Simulation summary

We ran DFT (PBEsol) on cubic SrTiO3 [Pm-3m] (+0.8% uniaxial strain along [111]) and found that its volume per atom is 11.8 Å³/atom. Experiment gives unstrained SrTiO3 (Pm-3m) a volume of 11.91 Å³/atom (diffraction).

We ran DFT (r2SCAN) on cubic perovskite potassium germanium triiodide and found that its formation enthalpy is -0.96 eV/atom.

When ZnCdMg₂O₄ [No. 6] is calculated with HSE06@PBE, the computed VBM–CBM gap is 2.77 eV.

When PbSnZn₆O₂ [No. 225] is calculated with WC, the computed VBM–CBM gap is 0.00 eV.